compound; symmetry; system; theory; remark; result; measured
Br6 Cr1 Fe1; -; ultrathin sheet, biaxially strained in plane by -0.8%; rSCAN; not the ground state; conduction band minimum below the vacuum level 6.0 eV; -
Ba1 Hf1 O6 Pb1 Sr1; F-43m; -; GGA-PBE; doubtful; directional harmonic mean hole mass ⟨1/m_h*⟩⁻¹ 1.300 m₀; -
NaGa2; I4/mmm; -; r²SCAN; -; "electronic DOS in a window of about ±0.2 eV centered on the Fermi energy 0.255 states/eV per atom; mean Fermi speed 10.15 10⁵ m/s"; -
Co7 Ru1; Cmm2; -; PET-OMat-S (machine-learned potential); -; cell volume per atom 11 Å3/atom; -
ordered Sn0.75Ge0.25O; -; ultrathin sheet; HSE06@PBE; -; conduction band minimum below the vacuum level 2.4 eV; -
4H-SiC; -; +0.8% (0001) biaxial strain; GGA-PBE; -; cell volume per atom 11 Å3/atom; unstrained SiC (R3m): volume 10.36 Å³/atom (diffraction)
CuGaS2; P3m1; -; GGA-PBE; -; "a 3.817 Å; unit-cell parameter c 6.255 Å; density 4.154 g/cm³; nearest-neighbor distance averaged over all atoms 2.287 Å; shortest Cu nearest-neighbour distance 2.288 Å; maximum distance from Cu to its first-shell neighbors 2.361 Å"; CuGaS2 (gallite, I-42d): density 4.35 g/cm³ (calculated from X-ray cell)
Cu1 O2 Sn1; P4mm; -; PBE+D3(BJ); doubtful: it relaxed to a cell whose proportions differ from the given one's by over 8%; formation energy from the elements -0.8 eV atom⁻¹; -
BaCaTi2O6; P4/mmm; P4/mmm order with 67% unlike pairs; rigid-ion Morse (force field); -; cell volume per atom 12 Å3/atom; -
Al1 As2 B1; Cm; +1.5% (001) biaxial strain; r²SCAN; -; electronic DOS in a window of about ±0.4 eV centered on the Fermi energy 0.138 states/eV per atom; -
Pd1 Re1 Te4; P-3m1; at a pressure of 6 GPa; r²SCAN; -; electronic DOS in a window of about ±0.2 eV centered on the Fermi energy 0.832 states/eV per atom; -
Ge1 Sb7 Zr4; Pm; +1.6% (001) biaxial strain; LAK; -; electronic DOS in a window of about ±0.4 eV centered on the Fermi energy 0.283 states/eV per atom; -